CuThKS<sub>3</sub> (Cmcm, orthorhombic), neutral Cu on the S site (5-fold site), 36-atom host supercell; GGA-PBEsol; theoretical widest gap near the Fermi level 1.358 eV; theoretical gap between filled and empty levels 0.190 eV; vs measured: undoped CuThKS3 (Cmcm): optical gap 2.95 eV (at an unstated temperature, by optical spectroscopy)
γ-MnP<sub>4</sub>; AK13; theoretical widest gap near the Fermi level 0.735 eV; theoretical gap between filled and empty levels 0.735 eV; vs measured: MnP4 (monoclinic 8-layer (8L), C2/c): band gap 0.28 eV (single crystal, thermal gap, twice the resistivity activation energy, resistivity vs temperature)
Ga3Al3As4Sb2 (P3m1); r²SCAN; theoretical widest gap near the Fermi level 0.211 eV; theoretical gap between filled and empty levels 0.211 eV
InSc<sub>4</sub>Y<sub>2</sub>N<sub>7</sub> (C2/m, monoclinic), neutral Sc vacancy (site 1 of 2), 42-atom host supercell; DFT-LDA (remark: doubtful: the moment doesn't fit the electron count, so bands are partly filled on this k-mesh); theoretical widest gap near the Fermi level 0.802 eV; theoretical gap between filled and empty levels 0.000 eV